Simulation summary

PbSnPd₆In₄ [C2/m]
functional: HSE06
calculated VBM–CBM gap: 0.00 eV

SnWO₄ [Pnna], [001], [100] shear strain component = +3%
functional: HSEsol
calculated VBM–CBM gap: 2.16 eV
lab value: unstrained SnWO4 (α, Pnna): band gap = 1.7 eV (approximate)

B-tantalum pentoxide [C2/c], biaxially strained by +1% in the (100) plane
functional: MS2
calculated VBM–CBM gap: 3.35 eV
lab value: unstrained Ta2O5 (Amm2): band gap = 4.0 eV (powder, diffuse reflectance)

OsTa₅ [P4/mmm]
functional: r2SCAN
calculated VBM–CBM gap: 0.00 eV

Ti2CuAl [P21/m], +2.4% uniaxial strain along [100], other dimensions held
functional: PBEsol
calculated VBM–CBM gap: 0.00 eV

C₁₆H₂₄Cl₂N₂O₄ [P-1], biaxially strained by -1% in the (001) plane
functional: PBEsol+D3(BJ)
calculated VBM–CBM gap: 1.58 eV

Zn4MnSe4Te [I-4]
functional: r²SCAN+rVV10
calculated VBM–CBM gap: 1.59 eV

Co3Pd5 [P4/mmm], +3% biaxial strain in the (001) plane
functional: PBEsol
calculated VBM–CBM gap: 0.00 eV

Sr4MgTe5 [I4/mmm]
functional: DD-r²SCANH
calculated VBM–CBM gap: 2.65 eV

Heusler Co₂MnSi, biaxially strained by -1.2% in the (001) plane
functional: TM
calculated VBM–CBM gap: 0.00 eV
lab value: unstrained Co2MnSi (full-Heusler, Fm-3m): band gap = 0 eV (metallic, no gap)

CdHg3S3Se [R3m]
functional: r²SCAN+rVV10
calculated VBM–CBM gap: 0.00 eV

C₁₄H₁₀N₄O₄ [P-1], under 1 GPa
functional: MS0
calculated VBM–CBM gap: 3.23 eV

CCl₃F₃Si [C2/m], under 3 GPa
functional: DSH
calculated VBM–CBM gap: 10.20 eV

MnTiTe₈ [P422]
functional: r²SCAN+SOC
calculated VBM–CBM gap: 0.00 eV

Al₂In₂NAs₃ [Pmm2], lattice parameters set to In₂Al₂NP₃ values
functional: HSE06
remark: doubtful
calculated VBM–CBM gap: 0.22 eV

HgMg4Se2Te3 [R3m], +1.6% uniaxial strain along [11-20]
functional: PBE0
calculated VBM–CBM gap: 2.16 eV

Re₄Ti₃Si [Pmmm]
functional: HSE06
calculated VBM–CBM gap: 0.00 eV

Sr2SiCN4 [C2/m], -2.4% biaxial strain in the (001) plane, other dimensions held
functional: HSE06@PBE
calculated VBM–CBM gap: 2.71 eV

CO2 [Pa-3], +3% uniaxial strain along [110]
functional: DSH
calculated VBM–CBM gap: 12.31 eV

Be₂Hg₃S₅ [R3m], -2% uniaxial deformation along [0001]
functional: r2SCAN
calculated VBM–CBM gap: 0.60 eV

gadolinium oxychloride (GdOCl) [P4/nmm]
functional: HSE06
calculated VBM–CBM gap: 5.98 eV

Ga2Te5 [I4/m], +1.12% shear strain between [001] and [100]
functional: PBEsol
calculated VBM–CBM gap: 0.73 eV
lab value: Ga2Te5 (I4/m): smallest direct gap = 1.36 eV (film, optical absorption corrected for scattering)

tantalum diarsenide (TaAs₂) [C2/m], biaxially strained by +2% in the (001) plane
functional: WC
calculated VBM–CBM gap: 0.00 eV

GaBN₂ [P3m1], biaxially strained by -2% in the (0001) plane
functional: QSGW
calculated VBM–CBM gap: 5.31 eV